DFT results

wolframite-type scandium tantalate, +1.5% [001] uniaxial strain | GGA-PBE | mean atomic volume: 12.0 Å^3/atom
SnCl3 [P-31m] | vdW-DF-C09 | mean atomic volume: 26.6 Å^3/atom
Ni2SrAs2 [I4/mmm], biaxial ε∥ = +1.2%, (001) plane | MACE-MPA-0 (machine-learned potential) | mean atomic volume: 18.1 Å^3/atom
niobium pentoxide [I4/mmm] | MACE-MPA-0 (machine-learned potential) | mean atomic volume: 19.4 Å^3/atom [expt.: Nb2O5 (C2/c): volume 11.91 Å³/atom (diffraction)]
TiTaO4 [P-4m2], at 4 GPa | PET-OMat-S (machine-learned potential) | mean atomic volume: 10.2 Å^3/atom
TiZrHf2Ba4O12 [I4mm], -0.5% [100] uniaxial strain | PET-OMAD-S (machine-learned potential) | mean atomic volume: 13.9 Å^3/atom
NiCo4Si10 [C2/m], -3.6% [010] uniaxial strain | optB88-vdW | mean atomic volume: 13.0 Å^3/atom
tetragonal CoLa2O4 [I4/mmm] | GGA-PBE | mean atomic volume: 13.5 Å^3/atom [expt.: CoLa2O4 (Cmce): volume 13.50 Å³/atom (diffraction)]